First-principles data

SnCd4SiO8 in P2/m, monoclinic, at 4.5 gigapascals by LAK → calculated min. direct gap 1.506 eV
RuCaBa2Se6 in I4/m, tetragonal, biaxial ε∥ = +1.2%, (001) plane by SOGGA → magnetic moment 0.06 μ_B/atom
Zn2GaMg in Pmma, -2% uniaxial strain along [001] by r2SCAN → density of states N(E) averaged over approximately EF ± 0.2 eV 0.288 states/eV per atom, strain energy 1.640 meV/atom, axial stress under uniaxial loading (tensile positive) -1.367 GPa
Ga4Mn8TiTa3 in Pm-3m, cubic by r2SCAN (remark: doubtful) → calculated band gap 0.00 eV
vanadium arsenide in I41md, tetragonal by N12-SX → calculated band gap 0.00 eV; vs experiment: VAs (Pnma): band gap 0 eV (metallic, no gap)
niobium disulphide in Fmm2, orthorhombic by rev-vdW-DF2 → mass per unit volume 4.478 g/cm³, average nearest-neighbor distance ⟨dNN⟩ 2.477 Å, length of lattice vector a 3.334 Å, b 12.19 Å, unit-cell edge length c 5.733 Å, avg. NN distance at the Nb site (6 neighbors) 2.477 Å; vs experiment: NbS2 (phase not stated): density 4.4 g/cm³
FeCuBa2O3S in P4/nmm, tetragonal, (100) in-plane biaxial strain of -3.6%, no out-of-plane cell relaxation by LDA → density of states N(E) averaged over approximately EF ± 0.4 eV 0.385 states/eV per atom, spin polarization near the Fermi level -62.24 %, max. atomic spin moment ms 3.321 Bohr magnetons
In4BaO7 in Pmmn, orthorhombic by r2SCAN → onset of the high-absorption region (α ≥ 10/μm) 3.220 eV, reflectance at 589 nm 13.63 %, refractive index at 589 nm 2.170, extinction coefficient k at 589 nm 0.014, refractive index at 193 nm 1.889, extinction coefficient k at 193 nm 0.629